Computed values

According to DFT-PBEsol, Ni₆FeIr (#164) has a density of electronic states g(E) within roughly 0.4 eV on either side of the Fermi level of 1.255 states/eV per atom, a degree of spin polarisation around EF of -38.33 % and a highest spin moment of any atom of 2.914 μB. According to MACE-MPA-0 (machine-learned potential), K2PdO2 (Cmc21) has an atomic volume of 17.5 A^3/atom. At the DFT (LDA) level, VMnIrNi (Pmmm) shows an atomic volume of 11.6 A^3/atom. According to r2SCAN+D3(BJ), Zn₃InAlSe₆ (#146) has a directionally averaged hole effective mass (harmonic mean) of 0.542 m0. According to HSE06+D3, C₂N₄O₄S₃ (#15) has a lattice constant a of 14.39 Å, a cell length b of 8.450 Å, a unit cell dimension c of 8.614 Å, a density ρ of 1.950 g/cm^3, a mean nearest-neighbour distance of 1.370 Å and a conventional unit cell angle β of 128.6 degrees. When C2N4O4S3 (C2/c) is measured, b = 8.436 Å (single crystal, 293 K, single-crystal X-ray diffraction, on the paper's own axes). According to r2SCANh, Cs₂PbF₂I₄ (#139) has a theoretical VBM–CBM gap of 1.26 eV. At the DFT (LDA) level, Cs₂MgCdAg₂S₄ (#21) (remark: doubtful) shows a directionally averaged hole effective mass (harmonic mean) of 1.044 m0. At the SevenNet-0 (machine-learned potential) level, Mg2ZrSnN4 (P2/m) shows a lowest optical phonon frequency at Γ (imaginary shown as negative) of 109.0 1/cm. According to rev-vdW-DF2, mercury(II) cyanamide (#14) has a theoretical direct gap Eg,dir of 1.955 eV. At the r2SCAN-L level, SrNiPb3 (I4mm) shows a density of electronic states g(E) within roughly 0.2 eV on either side of the Fermi level of 0.411 states/eV per atom. According to hybrid DFT (HSE06), GeBi2Se2Te2 (R-3m) has a density of electronic states g(E) within roughly 0.2 eV on either side of the Fermi level of 0.371 states/eV per atom. At the DFT (r2SCAN) level, NaLi₃Au₄Br₈ (#166) shows an atomic volume of 27.7 A^3/atom. At the WC level, Ba₃GaO (#221) shows a lowest optical phonon frequency at Γ (imaginary shown as negative) of 20.29 1/cm. According to BEEF-vdW, Ru7Ge4 (Imm2) (remark: doubtful: it includes the strain energy of another functional's geometry) has a formation enthalpy of -0.03 eV atom⁻¹. At the DFT-PBEsol level, Ti₃CrCN (#38) (120° spin spiral) shows a lattice constant a of 2.985 Å, a cell length b of 6.993 Å, a unit cell dimension c of 6.670 Å, a density ρ of 5.285 g/cm^3 and a mean nearest-neighbour distance of 1.995 Å. According to MACE-MPA-0 (machine-learned potential), FeCoNi₂B₄ (#6) (uniaxial [100] strain of +1.5%) has an energy difference ΔE with respect to the unstrained lattice of 1.738 meV atom⁻¹ and a uniaxial normal stress (compression negative) of 4.574 GPa.